DFT results

Within DFT-HSE06, Li11CuMo6O24 (P1, No. 1) is found to have a cell volume per atom of 13.9 Å³ per atom.

Measurements on K2Si4O9 (P63/m) find a volume of 12.00 Å³/atom (diffraction). Within DFT-r2SCAN, K2Si4O9 (P6_3/m, No. 176) is found to have a cell volume per atom of 12.0 Å³ per atom.

Within DFT-r2SCAN, SrRu4O12 (P2/m, No. 10) is found to have a cell volume per atom of 14.5 Å³ per atom.

Within HSE06+D3, SiB2CP2 (Cmc2_1, No. 36) is found to have a cell volume per atom of 10.9 Å³ per atom.

CsGa(SeO4)2 (C2/m, No. 12) was studied in r2SCAN+rVV10, where its cell volume per atom equals 15.7 Å³ per atom.

Within DFT-r2SCAN, Bi2GeTeO8 (P-1, No. 2) is found to have a cell volume per atom of 12.3 Å³ per atom.

Cs2SnO3 (Cmcm, No. 63) was studied in DFT-HSE06, where its cell volume per atom equals 21.5 Å³ per atom.

Within DFT-r2SCAN, Li2HfN2 (P63/mmc) is found to have a cell volume per atom of 9.9 Å³ per atom.

Within DFT-r2SCAN, Li2SrC3 (I4/mmm, No. 139) is found to have a cell volume per atom of 12.4 Å³ per atom.

Within DFT-r2SCAN, CeTi7O16 (Cm, No. 8) is found to have a cell volume per atom of 12.1 Å³ per atom.

Within DFT-PBEsol, Sc7Pd39BeSn8Si (Imm2, No. 44) is found to have a cell volume per atom of 16.6 Å³ per atom.

Within r2SCAN+rVV10, Zr6Al6Sn2C9 (P-3m1, No. 164) is found to have a cell volume per atom of 13.7 Å³ per atom.

Ni3Zn3Pb (Cmcm, No. 63) was studied in DFT-r2SCAN, where its cell volume per atom equals 14.4 Å³ per atom.

MgNiPt4Zn4 (P2_1/m, No. 11) was studied in DFT-r2SCAN, where its cell volume per atom equals 13.9 Å³ per atom.

Within DFT-r2SCAN, Pd6HgAl (Fm-3m, No. 225) is found to have a cell volume per atom of 15.4 Å³ per atom.

La3GeTe2 (Immm) was studied in r2SCAN+D4, where its cell volume per atom equals 33.0 Å³ per atom.

Within DFT-r2SCAN, Ni5Cu10C2 (P3m1, No. 156) is found to have a cell volume per atom of 10.6 Å³ per atom.

As measured, NaBeAs (P63/mmc) has a volume of 18.85 Å³/atom (diffraction). NaBeAs (P4/nmm, No. 129) was studied in DFT-r2SCAN, where its cell volume per atom equals 17.2 Å³ per atom.

Within r2SCAN+rVV10, W3TeS5 (Cm) is found to have a cell volume per atom of 19.5 Å³ per atom.

Within DFT-r2SCAN, Ni3In2Bi (P6/mmm, No. 191) is found to have a cell volume per atom of 17.9 Å³ per atom.

Within DFT-r2SCAN, AgAu2Sc2InO6 (C2/m, No. 12) is found to have a cell volume per atom of 14.2 Å³ per atom.

Within HSE06+D3, BaGeP2 (I-42d, No. 122) is found to have a cell volume per atom of 24.4 Å³ per atom.

TiPd4Zn3 (P2_1/m, No. 11) was studied in DFT-r2SCAN, where its cell volume per atom equals 14.3 Å³ per atom.

Pb8Zr7TcO24 (R3, No. 146) was studied in HSEsol, where its cell volume per atom equals 13.8 Å³ per atom.

Experiment gives CuGaO2 (R-3m) a volume of 11.32 Å³/atom (diffraction). Within r2SCAN+U+rVV10, delafossite CuGaO2 (R-3m) is found to have a cell volume per atom of 10.8 Å³ per atom.

Within DFT-r2SCAN, SnGe2 (Pmma, No. 51) is found to have a cell volume per atom of 26.8 Å³ per atom.

Within DFT-PBEsol, NaTi3Ru3AlTe (I-4m2) is found to have a cell volume per atom of 17.4 Å³ per atom.

Ag23InBAs7S32 (P1, No. 1) was studied in r2SCANh, where its cell volume per atom equals 22.3 Å³ per atom.

Er2Os3Ir (P6_3/mmc, No. 194) was studied in DFT-r2SCAN, where its cell volume per atom equals 17.6 Å³ per atom.

LiVSi2N4 (P6_3/mmc, No. 194) was studied in r2SCAN+rVV10, where its cell volume per atom equals 9.0 Å³ per atom.

In experiments on AgVP2Se6 (C2), the volume is 23.35 Å³/atom (diffraction). Within r2SCAN+rVV10, AgVP2Se6 (P1, No. 1) is found to have a cell volume per atom of 23.5 Å³ per atom.

Within DFT-r2SCAN, Ni4Mn3ScTi8O24 (R3, No. 146) is found to have a cell volume per atom of 10.4 Å³ per atom.